{"formula": "cuprite Cu2O", "case": "shear strain of +1.5% between the [001] and [110] directions", "xc": "DFT (PBE)", "remark": "without LO-TO splitting", "highest zone-center phonon frequency [cm-1]": 611, "expt.": "unstrained Cu2O (cuprite, Pn-3m): highest zone-centre phonon 605 cm⁻¹ (single crystal, infrared reflectance with Kramers-Kronig transformation)"}
{"formula": "rhombohedral Sc3AlO6", "sg": "#148", "xc": "DFT (LDA)", "mean electron effective mass [m_e]": 2.28}
{"formula": "monoclinic CuAl7", "sg": "#12", "case": "under biaxial strain of -1.2% in the (001) plane", "xc": "DFT (PBEsol)", "volume [Å³/atom]": 15}
{"formula": "monoclinic InGa5N6", "sg": "#8", "xc": "GFN1-xTB (tight binding)", "volume [Å³/atom]": 14}
{"formula": "trigonal Al3AsSb2", "sg": "#156", "xc": "DFT (PBE)", "theoretical smallest direct gap [eV]": 0.446}
{"formula": "orthorhombic Sr2ZnP2", "sg": "#72", "xc": "DFT (PBE)", "volume [Å³/atom]": 25}
{"formula": "tetragonal Ba3HfSn2O9", "sg": "#123", "xc": "DFT (r2SCAN)", "remark": "doubtful", "hole mass (harmonic mean over directions) [m_e]": 1.807}
{"formula": "CuPt-ordered InGaP2", "sg": "#160", "case": "pressurized to 4.5 GPa", "xc": "RPBE+D3", "volume [Å³/atom]": 22}
{"formula": "trigonal Si4C3Ge", "sg": "#156", "xc": "rev-vdW-DF2", "volume [Å³/atom]": 13}
{"formula": "tetragonal Sr3Ti2SnO9", "sg": "#123", "xc": "DFT (PBE)", "volume [Å³/atom]": 13}
{"formula": "monoclinic Ge4Sn", "sg": "#12", "xc": "GFN1-xTB (tight binding)", "volume [Å³/atom]": 26}
{"formula": "orthorhombic Sc3AlN4", "sg": "#65", "xc": "GW (G0W0@PBE)", "theoretical band gap [eV]": 1.1}